Calculated properties

With HSE, we obtain for Ba2Cu2STeSe (Cm, no. 8) (remark: doubtful: it includes the strain energy of another functional's geometry) a mixing energy relative to Ba2Cu2SSe2 and Ba2Cu2STe2 in the C2/m structure of 7.049 meV per atom. Calculations on Ti4AuCu (P4/mmm, no. 123) (in the unit cell of Ti4NiCu) with OFR2 yield an electronic DOS in a window of about ±0.2 eV centered on the Fermi energy of 0.554 states/eV per atom. With GGA-PBEsol, we obtain for Au2ZnSiSe2Te2 (C2) (remark: doubtful) an effective mass of electrons of 0.38 m0. Calculations on Zr3Ti2Cu (P4/mmm) with r²SCAN yield a lattice parameter a of 3.113 angstrom, a c of 11.96 angstrom, a crystallographic density D_x of 6.203 g/cm3, an avg. NN distance r_NN of 2.935 angstrom and a mean Cu–neighbor distance (12 nearest neighbors) of 2.935 angstrom. Calculations on Ba2IrNiO6 (Fm-3m, no. 225) with r²SCAN yield a lowest zone-center optical phonon frequency (negative if imaginary) of 125.2 1/cm. Calculations on TaWMo2As4 (Pmm2, no. 25) with GGA-PBEsol yield a lowest zone-center optical phonon frequency (negative if imaginary) of 77.63 1/cm, a total EPC strength λ of 0.314 and an electron mean free path (EMFP) at 300 K of 6.378 nm. With vdW-DF2, we obtain for ScSbNi2O6 (R3, no. 146) ((11-20)-plane biaxial strain: -1.5%, cell clamped out of plane) (remark: not the ground state) a largest on-site spin moment of 1.579 Bohr magnetons. When unstrained ScSbNi2O6 (R3) is measured, the ordered moment is 1.72 μB (for Ni, 4 K, neutron powder diffraction). With LDA, we obtain for iron monosulfide (P4/nmm, no. 129) (-1% strain applied along the [100] axis) (remark: without LO-TO splitting) an ω_max(Γ) of 437 1/cm. Calculations on ordered Sr0.75Ca0.25O (Pm-3m, no. 221) (-1% strain applied along the [001] axis) with r²SCAN yield a calculated VBM–CBM gap of 3.72 eV. Calculations on Ti5VCN5 (P3m1, no. 156) with HSE03 yield a calculated VBM–CBM gap of 0.00 eV. With r2SCAN+SOC, we obtain for SrCd2PtPb (I4mm, no. 107) an average volume per atom of 25.7 Å³ per atom. With BEEF-vdW, we obtain for Co4S3OCl4 (P3m1, no. 156) an average volume per atom of 18.1 Å³ per atom. With GGA-PBEsol, we obtain for NaLi2BiBr6 (R-3, no. 148) ((0001) biaxial strain, ε = +0.75%) an E_strained − E_unstrained of 0.379 meV per atom and a ⟨σ_∥⟩ (tension positive) of 0.278 GPa. Calculations on Tl3RbS2 (P-4m2, no. 115) (P = 0.5 GPa) with HSE yield a lowest zone-center optical phonon frequency (negative if imaginary) of -87.82 1/cm. Calculations on Pb5Mg2S5Se2 (R3m, no. 160) with GGA-PBEsol yield an enthalpy of formation of -0.75 eV per atom. Calculations on Nb2WCN2 (Amm2, no. 38) (+3% shear, axes [010] and [001]) with optB88-vdW yield an electronic DOS in a window of about ±0.2 eV centered on the Fermi energy of 0.175 states/eV per atom, an E_strained − E_unstrained of 5.784 meV per atom and a shear stress τ of 5.779 GPa. With r²SCAN, we obtain for SrCo3AlGa (P6_3/mmc, no. 194) a crystallographic density D_x of 6.129 g/cm3, an avg. NN distance r_NN of 2.578 angstrom, a lattice parameter a of 5.469 angstrom, a c of 7.554 angstrom, a mean Ga–neighbor distance (6 nearest neighbors) of 2.462 angstrom and a mean Al–neighbor distance (6 nearest neighbors) of 2.462 angstrom. Calculations on Ti6RhTe2 (P-62m) with PET-OMat-S (machine-learned potential) yield an average volume per atom of 18.1 Å³ per atom. Calculations on TiAu (P4/mmm, no. 123) with r²SCAN yield a calculated VBM–CBM gap of 0.00 eV. Calculations on Cd3S2Se (Cmc2_1, no. 36) with HSEsol yield a calculated VBM–CBM gap of 1.84 eV. Calculations on Hg4SiGe3Te4 (P3m1, no. 156) ((0001) biaxial strain, ε = -2.25%) with GGA-PBEsol yield a lowest zone-center optical phonon frequency (negative if imaginary) of 44.15 1/cm. Calculations on TaCoAl (Imma, no. 74) with RPA@r2SCAN yield an enthalpy of formation of -0.35 eV per atom. Calculations on Cs2Na2Mg4As3P (I4mm, no. 107) (P = 2 GPa) with GGA-PBEsol (remark: without LO-TO splitting) yield an ω_max(Γ) of 359 1/cm. Calculations on FePdRhGe (F-43m) with HISS yield an average volume per atom of 13.8 Å³ per atom. Calculations on TaRuRhGa (F-43m) with HSE yield a calculated VBM–CBM gap of 0.00 eV. Calculations on hexagonal diamond elemental silicon (P6_3/mmc, no. 194) (+0.5% strain applied along the [0001] axis) with modified Tersoff (force field) (remark: without LO-TO splitting) yield an ω_max(Γ) of 612 1/cm. In experiments on unstrained Si (4-layer polytype, P63/mmc), the highest zone-centre phonon is 516 cm⁻¹ (powder, Raman at room temperature). With HISS, we obtain for TiSi4C5 (R3m, no. 160) a calculated VBM–CBM gap of 2.00 eV. With GGA-PBEsol, we obtain for Cu3AuN (Pm-3m, no. 221) a ħω_p (directional average) of 4.819 eV, an orientation-averaged ρλ product of 11.71 10⁻¹⁶ Ω m², a ν_VRH of 0.365, a longitudinal sound velocity v_l (polycrystalline) of 4.668 km s⁻¹, a shear sound speed (polycrystalline) of 2.155 km s⁻¹ and a Debye temperature from elastic constants of 318.0 K. Calculations on NaO2F2 (C2/m) with HSE (remark: without LO-TO splitting) yield an ω_max(Γ) of 1823 1/cm. Calculations on Li2InBS4 (I-4, no. 82) with AFQMC yield a cohesive energy of 4.029 eV per atom. Calculations on MnNiPdO6 (P312, no. 149) with r2SCAN+rVV10 yield a lowest zone-center optical phonon frequency (negative if imaginary) of 183.9 1/cm. Calculations on ordered HfSe1.5Te0.5 (P3m1, no. 156) (uniaxial ε_[1-100] = -2.25%, ε_⊥ = 0) with r2SCAN+D3(BJ) yield an avg. NN distance r_NN of 2.683 angstrom, a d_min(Te–first shell) of 2.853 angstrom and a first-shell Te bond distance (max.) of 2.872 angstrom.